DFT results

compound  symmetry  system  experimental value  theory  result
cubic perovskite SrNbO₃  -  +1.5% isotropic strain within the (110) plane  -  GGA-PBE  crystal density 5.571 g cm⁻³; mean NN distance 2.199 Å; minimum first-shell coordination distance d_min of Sr 2.834 Å; maximum first-shell Sr–neighbour separation r_max 2.915 Å; strain component in the direction normal to (110) -1.304 %
TlYS₂  R3̄m, #166  -  a = 4.04, c = 22.47 Å (alpha-NaFeO2 type)  GGA-PBEsol  crystal density 5.926 g cm⁻³; mean NN distance 2.839 Å; length of lattice vector a 3.961 Å; c lattice constant 22.11 Å; ⟨d_NN⟩ (Y site, 6-fold coordination) 2.728 Å
In₂GaSb₂As  P3m1, #156  -  -  GGA-PBEsol  crystal density 5.606 g cm⁻³; mean NN distance 2.651 Å; length of lattice vector a 4.418 Å; c lattice constant 10.83 Å; ⟨d_NN⟩ (Sb site, 4-fold coordination) 2.728 Å
RuCoVSi₆  I4mm, #107  -  -  GGA-PBE  crystal density 4.919 g cm⁻³; mean NN distance 2.399 Å; length of lattice vector a 3.563 Å; c lattice constant 20.18 Å; ⟨d_NN⟩ (V site, 8-fold coordination) 2.540 Å
antifluorite Ag₂Te  -  -  density = 8 g/cm³ (β, cubic, X-ray), a = 6.57 Å (cubic high-temperature)  LDA  crystal density 8.281 g cm⁻³; mean NN distance 2.817 Å; length of lattice vector a 6.506 Å; ⟨d_NN⟩ (Ag site, 4-fold coordination) 2.817 Å
AlBPSb  R3m, #160  -  -  GGA-PBE  crystal density 3.986 g cm⁻³; mean NN distance 2.163 Å; length of lattice vector a 3.804 Å; c lattice constant 19.00 Å; ⟨d_NN⟩ (Al site, 3-fold coordination) 2.359 Å
Hf₃N₂O₃  Cmc2₁, #36  -  -  r²SCAN  crystal density 9.169 g cm⁻³; mean NN distance 2.052 Å; length of lattice vector a 3.928 Å; b-axis length 10.58 Å; c lattice constant 10.66 Å; ⟨d_NN⟩ (Hf site, 6-fold coordination) 2.140 Å
TiS₂  P3̄m1, #164  -  density = 3.22 g/cm³ (hexagonal), a = 3.408, c = 5.699 Å (hexagonal layered, powder)  PBE+D3(BJ)  crystal density 3.458 g cm⁻³; mean NN distance 2.408 Å; length of lattice vector a 3.356 Å; c lattice constant 5.512 Å; shortest distance between titanium and a neighbouring atom 2.408 Å
Ga2NP  P-6m2  -  -  r2SCAN+D3(BJ)  crystal density 3.838 g cm⁻³; mean NN distance 2.073 Å; length of lattice vector a 3.591 Å; c lattice constant 7.145 Å; ⟨d_NN⟩ (Ga site, 3-fold coordination) 2.073 Å
Sr3Ta2SnO9  P4/mmm  -  -  GGA-PBE  crystal density 7.134 g cm⁻³; mean NN distance 2.204 Å; length of lattice vector a 4.082 Å; c lattice constant 12.40 Å; ⟨d_NN⟩ (Ta site, 6-fold coordination) 2.037 Å
CuAlTe₂  R3̄m, #166  -  CuAlTe2 (chalcopyrite, I-42d): density = 5.5 g/cm³  GGA-PBE  crystal density 6.308 g cm⁻³; mean NN distance 2.825 Å; length of lattice vector a 4.015 Å; c lattice constant 19.55 Å; ⟨d_NN⟩ (Cu site, 6-fold coordination) 2.817 Å
BaTaO3  Pm-3m  -  -  GGA-PBE  crystal density 8.636 g cm⁻³; mean NN distance 2.236 Å; length of lattice vector a 4.130 Å; ⟨d_NN⟩ (Ta site, 6-fold coordination) 2.065 Å
Ru₅Rh  P6̄m2, #187  -  -  GGA-PBEsol  crystal density 12.61 g cm⁻³; mean NN distance 2.619 Å; length of lattice vector a 2.692 Å; c lattice constant 12.76 Å; ⟨d_NN⟩ (Rh site, 12-fold coordination) 2.678 Å
Mg2HfZrO6  Fm-3m  -  -  GGA-PBEsol  crystal density 5.161 g cm⁻³; mean NN distance 2.190 Å; length of lattice vector a 8.109 Å; ⟨d_NN⟩ (Mg site, 12-fold coordination) 2.867 Å
CrPS₄  C2/m, #12  spin-paired calculation  CrPS4 (C2): density = 2.88 g/cm³ (directly measured density)  rev-vdW-DF2  crystal density 3.361 g cm⁻³; mean NN distance 2.228 Å
Ti₂SSe₃  P3m1, #156  -  -  PBE+D3(BJ)  crystal density 4.943 g cm⁻³; mean NN distance 2.514 Å; length of lattice vector a 3.414 Å; c lattice constant 12.13 Å; ⟨d_NN⟩ (Ti site, 6-fold coordination) 2.528 Å
HfGeSi₄Sb₈  I4̄, #82  -  -  GGA-PBEsol  crystal density 6.114 g cm⁻³; mean NN distance 2.634 Å; length of lattice vector a 9.613 Å; c lattice constant 7.862 Å; average distance from the Sb site to its first coordination shell 2.677 Å
InBNSb  R3m, #160  -  -  GGA-PBEsol  crystal density 6.331 g cm⁻³; mean NN distance 1.887 Å; length of lattice vector a 3.622 Å; c lattice constant 18.11 Å; ⟨d_NN⟩ (Sb site, 3-fold coordination) 2.291 Å
Mn  Fm3̄m, #225  -  Mn (I-43m): density = 7.5 g/cm³  GGA-PBEsol  crystal density 8.815 g cm⁻³; mean NN distance 2.446 Å; length of lattice vector a 3.459 Å; shortest distance between manganese and a neighbouring atom 2.446 Å
Sc₃InGa₂N₆  C2/m, #12  C2/m configuration, 53% heteroatomic pairs  -  r²SCAN  crystal density 5.937 g cm⁻³; mean NN distance 2.177 Å
AlAs  R3̄m, #166  -  AlAs (phase not stated): density = 3760 kg/m³ (4 K)  r²SCAN  crystal density 4.650 g cm⁻³; mean NN distance 2.630 Å; length of lattice vector a 3.719 Å; c lattice constant 9.117 Å; ⟨d_NN⟩ (As site, 12-fold coordination) 3.174 Å
SnS₂  Pa3̄, #205  -  SnS2 (berndtite, P-3m1): density = 4.5 g/cm³ (synthetic)  GGA-PBEsol  crystal density 4.856 g cm⁻³; mean NN distance 2.578 Å; length of lattice vector a 6.301 Å; ⟨d_NN⟩ (Sn site, 6-fold coordination) 2.578 Å
PbSc₄Te₇  P3̄m1, #164  -  -  rev-vdW-DF2  crystal density 5.789 g cm⁻³; mean NN distance 2.925 Å; length of lattice vector a 4.184 Å; c lattice constant 24.23 Å; ⟨d_NN⟩ (Pb site, 6-fold coordination) 3.208 Å
Zr₃N₂  R3̄m, #166  -  -  GGA-PBE  crystal density 6.851 g cm⁻³; mean NN distance 2.294 Å; length of lattice vector a 3.273 Å; c lattice constant 23.65 Å; average distance from the Zr site to its first coordination shell 2.299 Å